zinc metavanadate [C2, no. 5] | HSE | calculated band-gap energy: 4.08 eV [experiment: optical gap = 2.09 eV (from a Tauc plot for an indirect gap, at an unstated temperature, by diffuse reflectance, on a powder)]
trigonal barium disilicide [P-3m1, no. 164] | vdW-DF2 | N(E) within ~0.4 eV of EF: 0.192 states/eV per atom
Bi2 S4 Sr3 Te2 [R-3m, no. 166] | rev-vdW-DF2 | calculated largest spacing between adjacent energy levels near the Fermi level: 1.014 eV | calculated E_gap (HOMO-LUMO): 1.014 eV
C3 Si2 Ta1 (110) surface [Cmc21, no. 36], 4.9 Å thick layer | HSE | workfunction: 3.27 eV
Ti4S6TeSe [Cm] | optB88-vdW | N(E) within ~0.4 eV of EF: 0.320 states/eV per atom
At3 K1 Rb2 [P-3m1, no. 164] | BEEF-vdW | average electron effective mass: 0.29 mₑ
P4 Rh7 Sc3 [C2/m, no. 12], V(Rh)⁰ center (site 2 of 4), 28 atoms per supercell, pure elements as reference | r²SCAN+D3(BJ)-ATM (remark: doubtful: it includes the strain energy of another functional's geometry) | E_form: 1.91 eV
Pt2 S1 Se3 [Cm, no. 8], two-dimensional crystal, 2 layers thick | r²SCAN+D3(BJ) (remark: doubtful) | ionization potential (IP): 5.63 eV
Ga1 In3 La3 Zn8 [P1, no. 1], dopants far apart | r²SCAN+SOC (remark: doubtful: it includes the strain energy of another functional's geometry) | binding energy Eb of the defect pair (negative for attraction): -0.007 eV
Ag3 Cl4 Li1 (100) surface [I-42m, no. 121], 5.8 Å thick layer | WC | electron affinity (EA): 4.35 eV
Ag3 Ca4 Rh1 [R-3m, no. 166], V(Ag)⁰ center (next to 3 Ag, 8 Ca and 3 Rh), 32 atoms per supercell, pure elements as reference | PET-OMat-S (machine-learned potential) | E_form: 0.55 eV
Ba1 Ge1 Ni1 Si1 [Pm, no. 6] | PET-OMat-S (machine-learned potential) | volume: 21.3 Å^3/atom
Al1 Ca2 F8 (100) surface [C2/m, no. 12], 8.8 Å thick layer | LDA | N(E) within ~0.2 eV of EF: 0.839 states/eV per atom
Br5 Ni1 Rb2 [I4mm, no. 107], Ba(Rb) center, 1 in every 8 substituted | r²SCAN+rVV10 | calculated largest spacing between adjacent energy levels near the Fermi level: 0.400 eV | calculated E_gap (HOMO-LUMO): 0.068 eV
Ga2 Se6 Zn3 [R3, no. 146] | DSH | calculated largest spacing between adjacent energy levels near the Fermi level: 2.782 eV | calculated E_gap (HOMO-LUMO): 2.782 eV
Nb3 Ta1 Ti2 [P-1, no. 2] | GGA-PBEsol (remark: without LO-TO splitting) | ω_max(Γ): 218 cm^-1
Ag1 Cr1 Te2 (10-10) surface [R-3m, no. 166], 5.7 Å thick layer | WC (remark: doubtful: it includes the strain energy of another functional's geometry) | γ_surf: 0.47 J/m2
Al1 Nb2 V3 [P63/mmc, no. 194] | PET-MAD-S 1.6 (machine-learned potential) | lowest optical phonon frequency at Γ (imaginary shown as negative): 98.71 cm^-1
S6 Se2 Sn3 V1 [Cm, no. 8], Se(Sn)⁰ center (next to 4 S and 2 Se), 24-atom simulation cell | r²SCAN+D3(BJ)-ATM | net spin magnetization integrated over the cell: 2 μB | largest local magnetic moment (spin contribution): 1.658 μB
Al8 Cu3 Ir2 Ni3 [P4mm, no. 99], Ag(Cu) center (next to 8 Al, 1 Cu and 5 Ir), 1 in every 6 substituted | optB88-vdW | N(E) within ~0.4 eV of EF: 0.341 states/eV per atom
Ga2 S1 Te1, Sn(Ga) center (next to 1 Ga and 3 Te) in a sheet, 1 in every 18 substituted | LDA (remark: doubtful: it includes the strain energy of another functional's geometry) | energy of substitution: 1.31 eV
Cd3ZnSSe3 [Pm], neutral S vacancy, 32-atom cell | r²SCAN | average outward breathing displacement of the defect's nearest neighbours: 0.044 Å | largest displacement of a host atom: 0.716 Å
Ag1 Bi1 Cr2 O8 [I-4, no. 82], Mo(Cr) center (site 1 of 2), 1 in every 8 substituted | DD-r²SCANH | calculated largest spacing between adjacent energy levels near the Fermi level: 2.612 eV | calculated E_gap (HOMO-LUMO): 2.612 eV
Ti4Al [C2/c], Sn substituting for Al, 1 in 6 | r²SCAN+SOC (remark: doubtful: it includes the strain energy of another functional's geometry) | energy of substitution: -0.23 eV
N8 Sc5 Zr3 [R-3m, no. 166], P(N) center (next to 3 Sc and 3 Zr), 1 in every 16 substituted | r²SCAN | N(E) within ~0.4 eV of EF: 0.203 states/eV per atom
Ag2 Mg1 Sn1 [P4/mmm, no. 123], C(i)⁰ center, 32 atoms per supercell, pure elements as reference | r²SCAN | E_form: 3.40 eV
macedonite (lead titanate), Ru(Ti) center, 1 in every 8 substituted | GGA-PBEsol | energy of substitution: 7.12 eV
trirutile-type nickel antimonate (100) surface, 4.7 Å thick layer | HSE | ionization potential (IP): 8.66 eV
Ca2MgSe3 [Immm], (100) surface, 8.1 Å film | vdW-DF3-opt1 | ionization potential (IP): 4.81 eV
Co4 Ir1 Pt1 [P-3m1, no. 164] | PET-OMat-S (machine-learned potential) | K0: 215 GPa
Ga4 In5 Zn1 [C2/m, no. 12] | GGA-PBEsol (remark: without LO-TO splitting) | ω_max(Γ): 177 cm^-1
Cu2 O3 Sr1 [Cmmm, no. 65], F(O) center (3-fold site), 1 in every 18 substituted | r²SCAN+rVV10 | energy of substitution: -1.07 eV